cubic P4 Sb2 Zn3 in #215
functional: MACE-MPA-0 (machine-learned potential)
Hill-averaged shear modulus G_H: 7.48 GPa
Young's modulus E in the Hill approximation: 21.42 GPa
elastic tensor component C11: 71.29 GPa
elastic tensor component C12: 43.61 GPa
elastic tensor component C44: 4.82 GPa
isotropic Poisson ratio (VRH): 0.432

trigonal C1 Ge1 Sn1 Ti1 in #156
functional: PBEsol+SOC
computed bandgap energy: 0.00 eV

orthorhombic Co2 Ni1 Ru1 Si8 in #47, +3.6% shear deformation between [010] and [100]
functional: GGA-PBEsol
average nearest-neighbor distance: 2.306 angstrom
smallest first-neighbour distance of nickel: 2.312 angstrom
distance from Ni to its farthest first-shell neighbor: 2.356 angstrom

monoclinic C6 Si5 Sn1 in #5
functional: LDA
computed bandgap energy: 1.38 eV

monoclinic ordered Ga₁.₅Al₀.₅O₃ in #8, (100) in-plane biaxial strain of -0.8%
functional: revPBE+D3(BJ)
computed E_g^dir: 2.693 eV
lab value: Ga1.5Al0.5O3 (alloy, monoclinic beta, C2/m): band gap = 5.15 eV (film, XPS energy loss onset)

Nd3Co3Bi4 in I-43d
functional: GGA-PBE
a-axis length: 9.892 angstrom

tetragonal Ba2 Hf1 O6 Pb1 in #123
functional: r²SCAN
remark: doubtful
hole eff. mass (directional harmonic avg.): 0.582 mₑ

rhombohedral C2 N3 Nb4 Zr1 in #166, under 5 GPa pressure
functional: vdW-DF-cx
DOS within ~0.2 eV of E_F: 0.407 states/eV per atom

orthorhombic Al4 Ta1 Ti1 in #74, (100) in-plane biaxial strain of +0.8%
functional: GGA-PBEsol
cell volume per atom: 15.8 Å^3/atom

La2YScO6 in P3m1
functional: GGA-PBE
conduction-band effective mass: 1.36 mₑ

hexagonal I1 In1 O3 in #173
functional: MACE-MPA-0 (machine-learned potential)
formation energy per atom: -0.55 eV atom⁻¹

Hf1 Se6 Ti1 Zr1, freestanding sheet, strained +0.75% along both in-plane axes
functional: RPBE
VBM depth below vacuum: 5.38 eV

monoclinic F2 Fe1 Ni1 O2 in #7
functional: PBE+U
largest local spin magnetic moment μ_spin: 4.120 Bohr magnetons

ordered MoS₀.₅Se₁.₅, freestanding sheet
functional: HSE
remark: doubtful
conduction band minimum below the vacuum level: 3.72 eV

Co3PdFe3 in R3
functional: GGA-PBE
DOS within ~0.2 eV of E_F: 0.829 states/eV per atom
spin polarization near the Fermi level: -59.24 %
largest local spin magnetic moment μ_spin: 2.649 Bohr magnetons

trigonal Cr1 N6 Nb1 Ti4 in #164, +1% axial strain in the [0001] direction
functional: LDA
net spin moment: 0.17 μ_B/atom

cubic KTaO₃, (001) in-plane biaxial strain of -3%
functional: r²SCAN
wavenumber of the lowest-lying optical phonon at the Brillouin zone centre (negative if imaginary): -182.0 cm^-1

GeSi5N8 in Pm
functional: GGA-PBE
computed bandgap energy: 3.90 eV

cubic Hf1 Si2 in #225
functional: GGA-PBEsol
formation energy per atom: 0.21 eV atom⁻¹

orthorhombic Al2 As3 Ga1 in #44, (001) in-plane biaxial strain of +1%
functional: HSE06@PBE
computed E_g^dir: 1.997 eV

Zn2CdHgTe4 in P-42m
functional: PET-OMat-S (machine-learned potential)
Hill-averaged shear modulus G_H: 17.02 GPa
Young's modulus E in the Hill approximation: 44.40 GPa
elastic tensor component C11: 51.25 GPa
elastic tensor component C12: 30.34 GPa
elastic tensor component C13: 31.36 GPa
elastic tensor component C33: 52.41 GPa

rhombohedral Cu1 Ga1 O2 in #160, (0001) in-plane biaxial strain of +3%
functional: LDA+U
DOS within ~0.2 eV of E_F: 0.297 states/eV per atom
average band velocity magnitude at E_F: 1.973 10⁵ m/s

ZrNi3 in Pm-3m, on the lattice of TiNi3
functional: LDA
largest local spin magnetic moment μ_spin: 0.000 Bohr magnetons

phenacite-type Ge₃N₄, (0001) in-plane biaxial strain of -1%
functional: GGA-PBE
E_strained − E_unstrained: 3.562 meV atom⁻¹
mean biaxial stress (tension positive): -3.994 GPa